DFT results

We ran GGA-PBEsol on AlMo (space group Pmma) and found that its N(E) within ~0.2 eV of E_F is 0.556 states/eV per atom and its mean Fermi velocity ⟨v_F⟩ is 5.251 10⁵ m/s.
We ran HSE06 on Ti2S3 (space group R-3) and found that its N(E) within ~0.2 eV of E_F is 0.336 states/eV per atom.
We ran HSEsol on GaTi4C2O (space group P-6m2) and found that its N(E) within ~0.2 eV of E_F is 0.270 states/eV per atom.
When La2Li2HfZrPt4 (space group C222) is calculated with AM05, the N(E) within ~0.2 eV of E_F is 0.668 states/eV per atom.
We ran GGA-PBEsol on ZnNi4Sc (space group F-43m) (+1.5% biaxial (001) strain at constant perpendicular cell length) and found that its N(E) within ~0.2 eV of E_F is 0.667 states/eV per atom, its strain energy E_s is 6.403 meV per atom and its mean biaxial stress (tension positive) is 5.321 GPa.
We ran GGA-PBEsol on cubic perovskite TaSrO3 and found that its N(E) within ~0.2 eV of E_F is 0.225 states/eV per atom.
When niobium monoselenide (NbSe) (space group P-6m2) is calculated with LDA, the N(E) within ~0.2 eV of E_F is 0.712 states/eV per atom and the mean Fermi velocity ⟨v_F⟩ is 4.850 10⁵ m/s.
When AuPt5 (space group P-62m) is calculated with MN12-L, the N(E) within ~0.2 eV of E_F is 1.568 states/eV per atom.
We ran optB88-vdW on Ta3Ru3GeSi2 (space group P-62m) and found that its N(E) within ~0.2 eV of E_F is 0.648 states/eV per atom.
When Y4SnSbS2 (space group P2/m) is calculated with GGA-PBEsol, the N(E) within ~0.2 eV of E_F is 0.426 states/eV per atom, the Voigt–Reuss–Hill shear modulus is 39.41 GPa, the VRH Young's modulus is 100.7 GPa, the Poisson's ratio from the Hill-averaged bulk and shear moduli is 0.277, the polycrystalline longitudinal sound velocity is 4.772 km s⁻¹ and the polycrystalline shear wave velocity is 2.649 km s⁻¹.
When La4As2SbBi (space group P2/m) (uniaxially strained by +2.4% along [100], zero transverse strain) is calculated with GGA-PBEsol, the N(E) within ~0.2 eV of E_F is 0.153 states/eV per atom, the strain energy E_s is 5.486 meV per atom and the uniaxial tensile stress (negative in compression) is 2.346 GPa.
We ran OFR2 on CaYFe2O5 (space group P4/mmm) and found that its N(E) within ~0.2 eV of E_F is 0.391 states/eV per atom, its spin polarisation of the electronic states near the Fermi level is -46.77 % and its largest on-site spin moment is 3.269 μB.
When Pb3Sn2Si3 (space group Amm2) is calculated with TM (remark: doubtful: the k-mesh, or the interpolation on it, may be too coarse), the N(E) within ~0.2 eV of E_F is 0.142 states/eV per atom.
When L12 GaFe3 is calculated with WC, the N(E) within ~0.2 eV of E_F is 0.491 states/eV per atom, the mean Fermi velocity ⟨v_F⟩ is 2.781 10⁵ m/s, the spin polarisation of the electronic states near the Fermi level is -23.20 % and the largest on-site spin moment is 2.340 μB. Measurements on GaFe3 (Fm-3m) find an ordered moment of 2.5 μB (for Fe).
When Rh4Pt (space group I4/m) is calculated with r²SCAN, the N(E) within ~0.2 eV of E_F is 1.385 states/eV per atom, the Voigt–Reuss–Hill shear modulus is 149.1 GPa, the VRH Young's modulus is 380.0 GPa, the elastic tensor component C11 is 456.5 GPa, the elastic tensor component C12 is 180.4 GPa and the elastic tensor component C13 is 205.4 GPa.
We ran GGA-PBEsol on γ-Nb4N3 (uniaxially strained by +1.5% along [110], zero transverse strain) and found that its N(E) within ~0.2 eV of E_F is 0.416 states/eV per atom, its strain energy E_s is 3.844 meV per atom and its uniaxial tensile stress (negative in compression) is 7.281 GPa.
We ran r²SCAN on Al4CuAgPtNi (space group Pmm2) and found that its N(E) within ~0.2 eV of E_F is 0.256 states/eV per atom.
We ran MS-PBEl on Al3Cu2NiHfSc2 (space group Amm2) (+3.6% biaxial (001) strain at constant perpendicular cell length) and found that its N(E) within ~0.2 eV of E_F is 0.626 states/eV per atom.
We ran r²SCAN on an ultrathin sheet of GeSeTe (in-plane strain: +1%, biaxial) and found that its N(E) within ~0.2 eV of E_F is 0.447 states/eV per atom, its strain energy E_s is 1.856 meV per atom and its avg. in-plane σ_2D (tension > 0) is 0.832 N/m.
When InSc2O (space group R-3m) is calculated with MS1, the N(E) within ~0.2 eV of E_F is 0.311 states/eV per atom and the mean Fermi velocity ⟨v_F⟩ is 4.988 10⁵ m/s.
We ran HSE06 on indium(III) antimonide (InSb) (space group P63/mmc) (at a pressure of 1 GPa) and found that its N(E) within ~0.2 eV of E_F is 0.396 states/eV per atom.
We ran LDA on Fe2Ir4GaAl (space group P4/mmm) and found that its N(E) within ~0.2 eV of E_F is 0.732 states/eV per atom, its spin polarisation of the electronic states near the Fermi level is -60.93 %, its Voigt–Reuss–Hill shear modulus is 98.74 GPa, its VRH Young's modulus is 264.2 GPa, its elastic tensor component C11 is 433.9 GPa and its elastic tensor component C12 is 145.9 GPa.
We ran r2SCAN+rVV10 on CoMgK2H6 (space group P-3m1) and found that its N(E) within ~0.2 eV of E_F is 0.296 states/eV per atom.
We ran LDA on RuHf3 (space group Pm-3n) and found that its N(E) within ~0.2 eV of E_F is 1.149 states/eV per atom.